Simulation summary

At the MACE-MPA-0 (machine-learned potential) level, β-zirconium monosilicide (Cmcm, orthorhombic) (ε_biax = -1.5% in the (010) plane) shows a volume of 17.2 Å3/atom. As measured, unstrained ZrSi (Cmcm) has a volume of 17.49 Å³/atom (diffraction).
According to MACE-MPA-0 (machine-learned potential), lead zirconate (P4mm, tetragonal) (ε_biax = +1.5% in the (001) plane) (remark: without LO-TO splitting) has an ω_max(Γ) of 539 cm-1.
At the PBE level, In3GaAs2Sb2 (P-4m2, tetragonal) (ε_biax = +1.5% in the (001) plane) shows a volume of 31.8 Å3/atom.
At the PBE level, tantalum pentoxide (Pmmn, orthorhombic) (ε_biax = -0.5% in the (100) plane) shows a harmonic mean of the directional hole effective masses of 2.249 mₑ, an E(ε) − E(0) of 0.797 meV per atom and a mean in-plane stress σ∥ (positive = tensile) of -1.731 GPa.
According to PET-OMat-S (machine-learned potential), HfO2 (P42/nmc) (-1% uniaxial strain along [001]) (remark: without LO-TO splitting) has an ω_max(Γ) of 657 cm-1. When unstrained HfO2 (P21/c) is measured, the highest zone-centre phonon is 773 cm⁻¹ (Raman scattering).
According to AM05, NaLiSO (P3m1, trigonal) has a calculated minimum direct band gap of 0.311 eV.
At the PBE level, a two-dimensional (2D) nanosheet of Sb2Se2Te (in-plane εxx = εyy = +3%) shows a calculated minimum direct band gap of 0.951 eV.
At the PET-OMat-S (machine-learned potential) level, L12 PdCu3 (Pm-3m, cubic) (ε_biax = +2% in the (001) plane) (remark: without LO-TO splitting) shows an ω_max(Γ) of 231 cm-1.
According to PBEsol+D3(BJ), CdZnCl4 (C2/m) (+1.5% shear strain between [010] and [001]) has an E(ε) − E(0) of 0.357 meV per atom and a shear stress σs of 0.348 GPa.
At the revPBE level, VNbC2 (P-6m2, hexagonal) shows a formation enthalpy of -0.40 eV per atom.
According to RPBE, silica (I41/amd, tetragonal) (remark: doubtful: it includes the strain energy of another functional's geometry) has a structural energy difference relative to the P41212 form of 336.7 meV per atom.
According to PBE, LuSc3Ga2Al2O12 (R3) (+1.2% uniaxial strain along [0001]) has a cell length a of 5.190 Å, a c-axis lattice parameter of 27.68 Å, a ρ of 5.364 g cm⁻³, a mean NN distance of 1.961 Å, a minimum distance from Al to its nearest neighbors of 1.876 Å and a longest Al–neighbour distance in the first coordination sphere of 2.024 Å.